DFT results

- trigonal Li$_3$Hf$_2$ZrSe$_6$ (lithium hafnium zirconium selenide) in P$\bar{3}$1m, trigonal: PET-OMAD-S (machine-learned potential) energy of formation -1.36 eV per atom
- CuZnGe in F-43m: rev-vdW-DF2 energy of formation 0.03 eV per atom
- tetragonal SrCu$_2$O$_2$ (strontium copper oxide) in I4$_1$/amd, tetragonal, +1% uniaxial strain along [001]: PBEsol+D3 energy relative to the unstrained cell 0.715 meV/atom, uniaxial stress, positive in tension 1.614 GPa
- trigonal Rh$_3$Ag$_2$Sb (rhodium silver antimonide) in P$\bar{3}$m1, trigonal, +2.4% biaxial strain in the (0001) plane: r2SCAN+SOC volume 16.3 Å³ per atom
- monoclinic MgBeO$_2$ (magnesium beryllium oxide) in Cm, monoclinic: MS0 hole mass (harmonic mean over directions) 1.198 m_e, energy of mixing from BeO and MgO in the P63mc structure 158.2 meV/atom
- orthorhombic Ti-Cu-Al compound Ti$_2$CuAl$_5$ in Cmmm, orthorhombic: r²SCAN volume 14.9 Å³ per atom
- rhombohedral Al$_2$As$_6$Ga$_5$Sb in R3m, rhombohedral: PET-OMAD-S+D3(BJ) (machine-learned potential) elastic constant C44 31.65 GPa, Poisson's ratio (Hill average) 0.275, Vickers hardness (empirical estimate) 5.388 GPa, longitudinal speed of sound in a polycrystal 4.768 km/s, transverse speed of sound in a polycrystal 2.655 km/s, elastic Debye temperature 310.3 K
- monoclinic GeNi$_2$Ru$_2$Si$_3$Sr$_2$ in C2, monoclinic, -0.75% biaxial strain in the (001) plane: GGA-PBEsol calculated band gap 0.00 eV
- ZnP2 in P-3m1: LDA volume 15.0 Å³ per atom [experiment: ZnP2 (P43212): volume 19.82 Å³/atom (diffraction)]
- HfCo5 in Cmmm: SevenNet-0 (machine-learned potential) bulk modulus 171 GPa
- InAl3N4 in P3m1, at 16 GPa: GW (G0W0 from r2SCAN) calculated band gap 3.07 eV
- tetragonal CaTiN$_2$ (calcium titanium nitride) in P4/nmm, tetragonal: PBEsol+DMFT calculated band gap 1.72 eV
- monoclinic Fe-Co-Ni compound Fe$_3$Co$_2$Ni in P2/m, monoclinic: GGA-PBEsol lattice constant a 3.787 Å, lattice constant b 3.049 Å, lattice constant c 5.998 Å, density 8.693 g/cm³, mean distance to the nearest neighbour 2.422 Å, mean distance from Ni to its 14 nearest neighbours 2.588 Å
- β-lead dioxide in P4$_2$/mnm, tetragonal, +1.5% biaxial strain in the (110) plane: r2SCAN+SOC energy relative to the unstrained cell 7.288 meV/atom, mean in-plane stress, positive in tension 5.339 GPa
- trigonal Mo-W compound Mo$_4$W$_5$ in P$\bar{3}$m1, trigonal, on the lattice of Ta4W5: rMS-RPBEl density of states within about 0.2 eV of the Fermi level 0.534 states/eV per atom
- monoclinic BrTeTl$_3$ in C2/m, monoclinic: r2SCAN+SOC hole mass (harmonic mean over directions) 0.851 m_e
- zinc-blende cadmium selenide in F$\bar{4}$3m, cubic, +3% uniaxial strain along [111]: MN15 calculated band gap 2.36 eV [experiment: unstrained CdSe (zincblende, F-43m): band gap 1.7 eV (300 K)]
- hexagonal Sc-Ta-Zr compound ScTa$_3$Zr$_2$ in P$\bar{6}$2m, hexagonal: GGA-PBEsol lowest optical phonon at the zone centre (negative if imaginary) -46.23 cm⁻¹
- rhombohedral C$_3$NNb$_6$ in R3, rhombohedral: optB88-vdW density of states within about 0.2 eV of the Fermi level 0.545 states/eV per atom
- tetragonal Y-Sc-In compound YSc$_3$In$_4$ in I4/mmm, tetragonal: HSE06 density of states within about 0.2 eV of the Fermi level 0.645 states/eV per atom
- Pd2AuIn4 in C2/m, +1.5% shear strain between [010] and [001]: GGA-PBEsol mean distance to the nearest neighbour 2.717 Å, shortest distance from Au to its first shell of neighbours 2.760 Å, longest distance from Au to its first shell of neighbours 2.868 Å
- trigonal Mn-Ni-Pt compound Mn$_2$NiPt$_9$ in P$\bar{3}$m1, trigonal: r2SCAN+SOC density of states within about 0.4 eV of the Fermi level 0.824 states/eV per atom, largest spin moment on one atom 3.970 μB, largest orbital moment on one atom, in size 0.027 μB
- L12 Ir$_3$Ta in Pm$\bar{3}$m, cubic: PET-OMat-S (machine-learned potential) volume 15.1 Å³ per atom [experiment: volume 14.67 Å³/atom (diffraction)]
- monoclinic Ag-Cu-In compound Ag$_3$CuIn$_2$ in Pm, monoclinic: r2SCAN+SOC volume 17.9 Å³ per atom
- trigonal CdHgZn$_2$Se$_4$ (cadmium mercury zinc selenide) in P3m1, trigonal: GGA-PBEsol volume 25.3 Å³ per atom
- orthorhombic Cs$_2$LiNaSe$_4$Zn$_2$ in C222, orthorhombic: PET-OMat-S (machine-learned potential) energy of formation -1.02 eV per atom
- Ca4SOF4 in C2/m: LDA volume 14.5 Å³ per atom
- B8 magnesium telluride, -3% biaxial strain in the (11-20) plane: LDA energy relative to the unstrained cell 13.74 meV/atom, mean in-plane stress, positive in tension -2.896 GPa
- LiAgIn2Se3S in P1: MACE-MPA-0+D3(BJ) (machine-learned potential) shear modulus (Hill average) 12.94 GPa, Young's modulus (Hill average) 35.29 GPa, highest zone-centre vibration of the computed cell 393.6 cm⁻¹, energy of mixing from LiAgIn2S4 and LiAgIn2Se4 in the I-4 structure 2.684 meV/atom, Poisson's ratio (Hill average) 0.363, longitudinal speed of sound in a polycrystal 3.489 km/s
- orthorhombic BaSrAlGe (barium strontium aluminum germanide) in Amm2, orthorhombic: HSE06 transverse speed of sound in a polycrystal 2.314 km/s, elastic Debye temperature 236.1 K
- cubic Ag-Cu compound AgCu in Pm$\bar{3}$m, cubic: PBEsol+SOC volume 14.0 Å³ per atom
- monoclinic Hf$_2$NbC$_3$ (hafnium niobium carbide) in C2/m, monoclinic: GGA-PBEsol density of states within about 0.4 eV of the Fermi level 0.255 states/eV per atom